DFT results

Compound, Symmetry, Theory, Calculated energy band gap [eV], experimental value
SrPtP, P-6m2, optB86b-vdW, 0.00, -
ordered Ge₀.₅Si₀.₅Se₂, I4̄, r2SCAN+rVV10, 1.76, -
AgC2O2, C2/m, DD-r2SCANH with spin-orbit coupling, 3.71, -
Bi2IBr, C2/m, HSE, 1.27, "BiBr0.5I0.5 (alloy, C2/m): band gap = 0.1 eV (77 K, laser ARPES on cleaved)"
KBiTi₂O₆, I4mm, r²SCAN, 2.91, "K0.5Bi0.5TiO3 (alloy, P4mm): optical gap = 3.01 eV (ceramic, direct-gap Tauc plot, UV-visible Tauc plot)"
ScSe₂S, Cmcm, vdW-DF3-opt2, 0.00, -
Ba₃Lu₂O₅Te, P4/mmm, HSE, 3.00, -
SrTiN₂, P4/nmm, DD-r2SCANH with spin-orbit coupling, 2.07, "band gap = 1.63 eV (polycrystal, optical absorption edge)"
RbHIBr, R3m, r2SCANh, 5.24, -
Ra₂WO₅, Pna2₁, r²SCAN, 3.33, -
TlCaI₃, Cmcm, HSE, 4.09, -
Rb₂Hg₃Sn₂F₁₂, C2/m, HSE, 3.32, -
MoAl₅, R32, r²SCAN, 0.00, -
In4Se5, P3m1, HSE06+D3, 0.98, -
CsNiCrI6, F-43m, HSE, 0.00, -
Zn₂VN₃, Cmc2₁, HSE, 2.35, "Zn2VN3 (alloy, P63mc): band gap = 2.15 eV (film, optical transmittance edge)"
CsBiMo₂O₈, P3̄m1, HSE, 4.70, -
As₄Se₄, P2₁/c, HSE, 1.79, "As4Se4 (amorphous): optical gap = 1.55 eV (298 K, photon energy where absorption coefficient is about 8 cm-1, optical transmission)"
RbH, Pm3̄m, DD-RSH-CAM with spin-orbit coupling, 4.80, "RbH (Fm-3m): optical gap = 4.91 eV (at an unstated temperature, by optical transmission)"
Pd₃Sn₂S₂, R3̄m, r²SCAN, 0.00, -
Li₂AgCl₃, P3̄m1, r²SCAN, 3.63, -
Y₃Bi₅O₁₂, I4̄3m, r²SCAN, 3.25, -
CaZn₂N₂, P3̄m1, HSE, 1.89, "band gap = 1.9 eV (crystalline CaZn2N2, powder, 300 K, optical absorption)"
BaGaSbO, Pmc2₁, HSE, 1.62, -
CdSbAsO₆, P312, HSE, 3.75, -
Cs₃ScI₆, Fm3̄m, HSE, 3.67, -
TlAsS₄, Pnc2, HSE, 1.05, -
TlGaSe₂, I4/mcm, HSE, 0.93, TlGaSe2 (C2/c): band gap = 1.93 eV
hexagonal La2O3, P-3m1, DD-RSH-CAM with spin-orbit coupling, 6.30, band gap = 5.5 eV
TaNbSe2Cl2, Pmn21, optB86b-vdW, 0.82, -
K₂ReH₉, P6̄2m, HSE, 6.45, -
r-BS, R3̄m, HSE, 2.95, "band gap = 3.1 eV (rhombohedral layered r-BS, powder, 300 K, UV-visible absorption spectroscopy)"